{"formula": "trigonal Ga4SeS3", "sg": "P3m1", "case": "Ge-for-Ga substitution (site 2 of 4), 1 out of 16", "xc": "PBE+D3(BJ)", "unit cell dimension a [angstrom]": 3.667, "lattice parameter c [angstrom]": 15.57, "⟨d⟩ from the doped site to its 4 NNs [angstrom]": 2.461, "change in average atomic volume [%]": 0.662}
{"formula": "cubic platinum(IV) sulfide(0 0 1) slab", "sg": "Pa-3", "case": "slab thickness = 8.7 Å", "xc": "r²SCAN", "remark": "doubtful: the cells may differ in a second way, such as a distortion that only some of them made, so their differences needn't come from the stated change", "surface energy per unit area [J/m2]": -0.35}
{"formula": "monoclinic In2Ga2AlP5", "sg": "Cm", "xc": "PBEsol", "lowest zone-center optical phonon frequency (negative if imaginary) [1/cm]": 59.84}
{"formula": "hafnon (hafnium orthosilicate)", "xc": "PBE", "atomic volume [A^3/atom]": 11.0, "measured": "volume = 10.73 Å³/atom (diffraction)"}
{"formula": "CdMg3SeTe3", "sg": "Pmm2", "xc": "PBE0", "calculated widest DOS gap near the Fermi level E_F [eV]": 3.352, "calculated occupied-unoccupied gap [eV]": 3.352}
{"formula": "CrOCl", "sg": "Pmmn", "case": "sheet, 1 layer", "xc": "r²SCAN+rVV10", "calculated bandgap energy [eV]": 1.51, "measured": "bulk CrOCl (Pmmn): band gap = 2.8 eV (bulk)"}
{"formula": "monoclinic TiSnO4", "sg": "P21/c", "xc": "MACE-MPA-0 (machine-learned potential)", "atomic volume [A^3/atom]": 10.7}
{"formula": "L10 NiPd", "xc": "PET-OMat-S (machine-learned potential)", "remark": "doubtful: the cell and its end members may not have kept one structure", "mixing enthalpy (reference states: Ni and Pd, both in space group Fm-3m) [meV per atom]": 23.01}
{"formula": "B11 TiCu(1 0 0) slab", "case": "slab thickness = 9.2 Å", "xc": "WC", "DOS at E_F [states/eV per atom]": 0.775}
{"formula": "MgCd2Cl6", "sg": "P-31m", "xc": "SevenNet-0+D3(BJ) (machine-learned potential)", "atomic volume [A^3/atom]": 24.7}
{"formula": "orthorhombic GeS", "sg": "Pnma", "case": "sheet, 3 layers", "xc": "rev-vdW-DF2", "ionization energy [eV]": 5.11, "measured": "GeS (orthorhombic (GeS-type, Pnma)): ionisation energy = 5.7 eV (photoemission)"}
{"formula": "t-hafnium dioxide", "xc": "PBEsol", "atomic volume [A^3/atom]": 10.9, "measured": "HfO2 (P21/c): volume = 11.53 Å³/atom (diffraction)"}